Calculated properties

- C5H10N2O7P2 (#2): DFT (LDA) computed smallest direct gap 4.550 eV
- SiH8 (#119), at a pressure of 2 GPa: r2SCAN+D3(BJ) computed smallest direct gap 7.375 eV
- LiNbIrTl (#216): vdW-DF-C09 computed smallest direct gap 1.055 eV
- C8H7PO2 (P21): PBE0+SOC computed smallest direct gap 4.341 eV
- C14H24Ge2 (#12): r2SCAN+rVV10+SOC computed smallest direct gap 4.943 eV
- Cu3AgZn2Si2Te8 (#5): DFT-HSE06 computed smallest direct gap 1.070 eV
- C4H3Cl2NS (P21/c), at 1.5 GPa: rVV10 computed smallest direct gap 2.807 eV
- ordered Sr0.25Ca0.75Po (#221), +0.5% equibiaxial strain in (110): HSEsol computed smallest direct gap 2.084 eV, median energy of the optical transitions 5.034 eV
- La5AgSe8 (#82): BEEF-vdW computed smallest direct gap 1.702 eV
- KLaO2 (#194), constrained to the KYO2 lattice: GW (G0W0 from PBE) computed smallest direct gap 4.897 eV
- PF3 (phosphorus trifluoride) (#40): HSE06+D3 computed smallest direct gap 7.513 eV, median energy of the optical transitions 14.18 eV
- KRhSe2 (#166), +1% [0001] uniaxial strain: DFT-HSE06 computed smallest direct gap 2.000 eV, energy relative to the unstrained cell 0.393 meV/atom, uniaxial stress, positive in tension 0.615 GPa
- ordered Hf0.25Zr0.75O2 (#121), (100) biaxial strain, ε_∥ = +1.5%, ε_⊥ = 0: DFT-r2SCAN computed smallest direct gap 4.713 eV
- BiSbSe4 (#2): PBE0 computed smallest direct gap 1.882 eV
- Na2TlInBr4 (#74): DFT-HSE06 computed smallest direct gap 3.748 eV, hole mass (harmonic mean over directions) 1.796 m_e
- GeSe2 (germanium diselenide) (#122), (001) biaxial strain, ε_∥ = +2.4%, ε_⊥ = 0: DD-r2SCANH computed smallest direct gap 3.180 eV; vs lab value: unstrained GeSe2 (P21/c): band gap 2.5 eV (crystalline)
- K2SCl4I2 (I4/mmm): DFT-PBEsol computed smallest direct gap 1.315 eV
- LaYO3 (lanthanum yttrium oxide) (#13): DFT-HSE06 computed smallest direct gap 5.549 eV, hole mass (harmonic mean over directions) 1.138 m_e
- In2Ge2O7 (C2/m), at 9 GPa: evGW0@r2SCAN computed smallest direct gap 4.826 eV; vs lab value: In2Ge2O7 (C2/m) at ambient pressure: band gap 4.43 eV
- H5NCl2 (#44), applied [010]–[001] shear of +5.4%: DD-RSH-CAM computed smallest direct gap 9.168 eV
- ordered Cs0.75Na0.25Te (#71), -1.6% [001] uniaxial strain: B1WC computed smallest direct gap 1.655 eV
- ScAl4N5 (Immm): DFT-PBEsol computed smallest direct gap 2.035 eV; vs lab value: Sc0.20Al0.80N (wurtzite, P63mc): band gap 5.4 eV (film, optical absorption)
- ScCsSe2O8 (#164), constrained to the ScTlSe2O8 lattice: DD-RSH-CAM computed smallest direct gap 8.661 eV, median energy of the optical transitions 15.39 eV
- SrCu2O2 (#141), (110) biaxial strain, ε_∥ = +1.5%, ε_⊥ = 0: DFT-HSE06 computed smallest direct gap 3.273 eV; vs lab value: SrCu2O2 (I41/amd): band gap 3.2 eV (p-type)
- ZnIn4P4O (#160): DFT-HSE06 computed smallest direct gap 0.612 eV
- Li6PO5Br (F-43m), +0.5% biaxial strain in the (001) plane: DFT-r2SCAN computed smallest direct gap 6.234 eV
- delafossite cuprous aluminate (#166): DD-PBE0 computed smallest direct gap 4.076 eV
- Na5NpO6 (#12), +1.5% equibiaxial strain in (100): r2SCAN+D3(BJ)+SOC computed smallest direct gap 1.226 eV
- PTeF3 (#31), at a pressure of 8 GPa: rev-vdW-DF2 computed smallest direct gap 1.661 eV
- ScPb2TaO6 (#87), at a pressure of 6 GPa: BEEF-vdW computed smallest direct gap 2.597 eV
- Hg3ZnS2Se2 (#35): r2SCANh computed smallest direct gap 0.613 eV
- rock-salt thallium(I) chloride, (110) biaxial strain, ε_∥ = +2%, ε_⊥ = 0: DD-r2SCANH computed smallest direct gap 3.857 eV; vs lab value: unstrained TlCl (Pm-3m): smallest direct gap 3.42 eV